With r2SCAN+D3(BJ), we obtain for cinnabar (HgS) (P3221) a volume of 24.1 Å³/atom. Experiment gives it a volume of 23.55 Å³/atom (diffraction).
Calculations on Mn7In2O6 (C2/m) with PBEsol yield a volume of 12.0 Å³/atom.
With MACE-MPA-0 (machine-learned potential), we obtain for Zn2SnAs3 (Cc) a volume of 25.5 Å³/atom.
With rVV10, we obtain for SnZrVTe6 (Cm) a volume of 30.7 Å³/atom.
With PET-OMat-S (machine-learned potential), we obtain for EuAg2Si2 (I4/mmm) (+1.6% equibiaxial strain in (110)) a volume of 20.1 Å³/atom. Measurements on unstrained EuAg2Si2 (I4/mmm) find a volume of 19.48 Å³/atom (diffraction).
With r2SCAN, we obtain for sulvanite NbCu3Te4 (P-43m) a volume of 26.5 Å³/atom.
With r2SCAN, we obtain for MgZn3STe3 (Amm2) (+1% [100] uniaxial strain) a volume of 27.5 Å³/atom.
Calculations on ZnNi5 (P6/mmm) with PET-OMat-S (machine-learned potential) yield a volume of 12.3 Å³/atom.